First-principles data

compound; space group; system; theory; remark; result; measured
Hg3Se4Sn (010) surface; #31; 15.0 Å thick; HISS+SOC; -; theoretical bandgap energy 1.6 eV; -
Ag2MgSe4Te (110) surface; #74; 5.6 Å thick; v2-sregTM; -; E_vac − E_CBM 4.5 eV; -
KO3RbSn2; #166; -; DFT (LDA); -; CBM effective mass 0.29 mₑ; -
Ge3InLa2Pd4; #115; neutral Ge vacancy (4-fold site), relative to the pure elements, supercell of 30 atoms; SevenNet-0 (machine-learned potential); -; E_form 1.1 eV; -
BiInMgSn (110) surface; #99; 14.6 Å thick; DFT (r2SCAN); doubtful; density of states within about 0.2 eV of the Fermi energy 0.402 states/eV per atom; -
CuPd3; -; film, in (0001) orientation,, thickness ≈ 9 Å, Mn substituted for the outermost Cu; SOGGA; -; net spin moment 0.7 Bohr magnetons per atom; -
Al2As5In3; #119; -; DFT (r2SCAN); -; "theoretical largest spacing between adjacent energy levels near the Fermi level 0.852 eV; theoretical gap between the highest occupied and lowest unoccupied levels 0.852 eV"; -
Cl3MoN; #2; neutral Mo vacancy (site 2 of 2), relative to the pure elements, supercell of 40 atoms; mBEEF; doubtful: it includes the strain energy of another functional's geometry; E_form 7.4 eV; -
Sr2TiTaO6; Fm-3m; neutral Ti-on-Ta antisite, 40-atom cell, from the pure elements; r2SCAN+SOC; -; E_form -1.4 eV; -
CaLa2O6Zr (10-10) surface; #148; 6.9 Å thick; hybrid DFT (HSE06); -; theoretical bandgap energy 4.3 eV; -
scheelite-type CrO4Sr; -; -; DFT-PBEsol; -; theoretical bandgap energy 2.4 eV; CrO4Sr (monazite-type, P21/c): band gap 2.45 eV (optical absorption)
Hf3K4S8Ti; #166; -; DFT (r2SCAN); -; formation energy from the elements -1.7 eV/atom; -
GeSeTe; #12; isolated sheet, 1-layer-thick film; vdW-DF3-opt2; -; density of states within about 0.2 eV of the Fermi energy 0.387 states/eV per atom; -
Ag2BaGaSn; #129; -; DFT (r2SCAN); -; density of states within about 0.4 eV of the Fermi energy 0.459 states/eV per atom; -
NiS8Zr4 (100) surface; #12; 8.4 Å thick; DFT-PBEsol; -; "nearest-neighbor distance averaged over all atoms 2.400 Å; film thickness t from the outermost nuclear positions 7.912 Å; minimum interatomic distance 2.290 Å"; -
CsYZnTe3; Cmcm; Bi substituting for Te (6-fold site), 1 in 18; PET-OMat-S (machine-learned potential); -; substitutional energy 2.2 eV; -
Al2Hg2MgSr; #12; -; MS0; -; density of states within about 0.4 eV of the Fermi energy 0.379 states/eV per atom; -
AgCa3Mg2 (110) surface; #123; 7.9 Å thick; DFT (LDA); -; work function φ 2.3 eV; -
A15 GeMo3; #223; substitutional Ta on the Mo site, substituted fraction x = 1/24; DFT-PBEsol; -; density of states within about 0.4 eV of the Fermi energy 0.495 states/eV per atom; -
Sc3GaAl2N6; P-3m1; neutral Al-on-Ga antisite, 48-atom cell, from the pure elements; DFT-PBEsol; -; E_form -2.3 eV; -
Hf6N5; C2/m; (110) surface, 13.7 Å film; hybrid DFT (HSE06); -; work function φ 3.5 eV; -
Br2Cs2I4Th; #139; -; PET-OMat-S (machine-learned potential); doubtful: the cell and its end members may not have kept one structure; Cs2ThI6–Cs2ThBr6 mixing energy (Fm-3m endmembers as reference) -0.298 meV per atom; -
Ca4SnP; P4/mmm; -; PET-OMat-S (machine-learned potential); without LO-TO splitting; highest-frequency Γ mode without LO–TO splitting 205 cm⁻¹; -
Ba4BiI5; Immm; (100) surface, 5.2 Å film; DFT-PBEsol; -; surface energy σ 0.3 J m-2; -
Ni5SnAs2; -; (001) film, about 11 Å thick (on the ordered crystal's own axes), with P for the outermost As; DFT-PBEsol; -; work function φ 5.2 eV; -
B2 ErZn; #221; -; DFT-PBEsol; -; atomic volume 22 Å³ per atom; -
CuIr; #59; -; DFT (LDA); -; density of states within about 0.4 eV of the Fermi energy 0.868 states/eV per atom; -
Ca2N2Rh (001) surface; #139; 12.2 Å thick; DFT (LDA); -; work function φ 3.0 eV; -
Au6Cu5 (001) surface; #71; 11.8 Å thick; DFT (r2SCAN); -; density of states within about 0.2 eV of the Fermi energy 0.281 states/eV per atom; -
Cd3Pb4SSe4Te2; #8; -; DFT (r2SCAN); -; CBM effective mass 0.28 mₑ; -
Sc3Zr; #187; -; DFT-PBEsol; -; atomic volume 23 Å³ per atom; -
Co3Ni3RuZn; #42; -; SCAN+rVV10; doubtful: it includes the strain energy of another functional's geometry; RuNi6Zn–RuCo6Zn mixing energy (P4/mmm endmembers as reference) -12.97 meV per atom; -